Simulation summary

compound & symmetry & system & functional & result & experiment \\
\hline
cubic Mg2Ti6C7 (1 1 1) & Fm-3m, #225 & - & r²SCAN & work function 4.19 eV & - \\
PbCu4Au3O12 & Im-3 & - & HSE06 & energy of formation -0.20 eV/atom & - \\
trigonal Hf2TiN3 & P-3m1, #164 & - & r²SCAN & volume 10.9 Å³/atom & - \\
tetragonal beryllium selenide (1 0 0) & P4_2/mnm, #136 & - & r²SCAN & surface energy 0.34 J/m2 & - \\
scheelite-type CaMoO4 & I41/a & - & DD-r²SCANH with spin-orbit coupling & computed band gap 6.08 eV & band gap = 4.5 eV (tetragonal scheelite, single crystal, optical absorption) \\
hexagonal Ta2Ga2C (10-10) & P6_3/mmc, #194 & - & r²SCAN+rVV10 & surface energy 1.98 J/m2 & - \\
Cs4NiPtAs4 & Pnnm & (100) surface & the study of adsorption in HSE06+D4 (starting from r²SCAN's structures) & adsorption energy of CO by HSE06+D4 -0.76 eV & - \\
Li3B3Te2O12 & Ia-3d & - & r²SCAN & bulk modulus 177 GPa & - \\
tetragonal BaCu2Te2 & I4/mmm, #139 & - & r²SCAN+rVV10 & net moment 0.00 μB/atom & - \\
orthorhombic Ac2GaN3 & Cmc2_1, #36 & - & r²SCAN+rVV10 & volume 17.6 Å³/atom & - \\
Mo2GaN & P-6m2 & - & r²SCAN & shear modulus 140 GPa; Young's modulus 353 GPa & - \\
orthorhombic Mg3Te2Se (1 0 0) & Cmc2_1, #36 & - & r²SCAN+rVV10 & surface energy 0.46 J/m2 & - \\